First-principles data

## PtTiSe2Te2 (P3m1), uniaxial strain ∥ [1-100]: +3%
r²SCAN+D3(BJ) results
volume: 24.6 Å³/atom

## Pd8Mn (I4/mmm)
r²SCAN results
volume: 14.9 Å³/atom

## VTiGe2 (Pmm2), ε_biax = +1.5% in the (100) plane
PET-OMAD-S (machine-learned potential) results
volume: 14.9 Å³/atom

## MnCo (P3m1), ε_biax = -1.2% in the (10-10) plane
PBEsol results
volume: 10.0 Å³/atom

## Zn4RbAs3 (P4/mmm), ε_biax = +1% in the (001) plane
PBEsol results
volume: 22.1 Å³/atom
experimental value: unstrained Zn4RbAs3 (P4/mmm): volume 22.52 Å³/atom (200 K, diffraction)

## In3AgNiRh (Amm2), ε_biax = +1% in the (001) plane
SevenNet-0 (machine-learned potential) results
volume: 17.7 Å³/atom

## Cr4Mo2NbZrC4 (I4mm), pressurized to 5 GPa
PET-OMAD-S (machine-learned potential) results
volume: 11.1 Å³/atom

## 211 MAX phase AlNb2C, uniaxial strain ∥ [11-20]: +2.4%
r²SCAN results
volume: 14.7 Å³/atom

## B2 MnNi, ε_biax = +1% in the (001) plane
OFR2 results
volume: 12.0 Å³/atom
experimental value: unstrained MnNi (Pm-3m): volume 13.23 Å³/atom (diffraction)

## alpha-NbO2, ε_biax = -1% in the (001) plane
vdW-DF3-opt1 results
volume: 11.6 Å³/atom
experimental value: unstrained NbO2 (I41/a): volume 11.72 Å³/atom (diffraction)

## Lu2Si2S7 (C2/m)
HSE06 results
volume: 23.7 Å³/atom

## Zn2Hg2S3Se (R3m)
r²SCAN results
volume: 23.5 Å³/atom